Within DFT-LDA, SnHf3Cd4O12 (space group No. 2) (+3% uniaxial strain along [001]) is found to have a calculated VBM–CBM gap of 2.00 eV.
Cu2YLaO4 (space group No. 164) was studied in DFT-LDA, where its formation energy per atom equals -2.53 eV per atom.
Within HSE06 hybrid DFT, CmPd3 (space group No. 221) (-1.5% uniaxial strain along [110]) is found to have an electronic DOS in a window of about ±0.4 eV centered on the Fermi energy of 0.230 states/eV per atom and a largest on-site spin moment of 6.780 Bohr magnetons.
Within r2SCAN meta-GGA, rocksalt InN (space group No. 225) (remark: without LO-TO splitting) is found to have a highest-frequency Γ mode without LO–TO splitting of 283 cm^-1. In experiments on InN (F-43m), the highest zone-centre phonon is 457 cm⁻¹ (film, Raman scattering).
Within r2SCAN meta-GGA, In7Mg (space group No. 225) (remark: doubtful) is found to have an electronic DOS in a window of about ±0.2 eV centered on the Fermi energy of 0.308 states/eV per atom.
Pd9CoFe2 (space group No. 123) was studied in PET-OMat-S (machine-learned potential), where its min. optical phonon freq. at Γ (imag. as negative) equals 75.67 cm^-1.
C4H6N2O4 (space group No. 2) (at 3 GPa) was studied in DFT-LDA, where its calculated VBM–CBM gap equals 2.90 eV.
Mn2Ti7 (space group No. 12) (+0.8% biaxial strain in the (001) plane) was studied in DFT (PBEsol), where its V/N equals 15.0 Å³ per atom.
Ga2AgMg6 (space group No. 189) was studied in HSE06 hybrid DFT, where its formation energy per atom equals -0.15 eV per atom.
Within WC, InY4S3 (space group No. 139) (remark: doubtful: it includes the strain energy of another functional's geometry) is found to have a formation energy per atom of -1.68 eV per atom.
Within DFT (PBEsol), HgLi2SiS2Se2 (space group No. 42) is found to have a formation energy per atom of -0.79 eV per atom.
Within HSE06+D3(BJ), Mo2WS4Se2 (space group No. 187) is found to have a calculated VBM–CBM gap of 1.11 eV.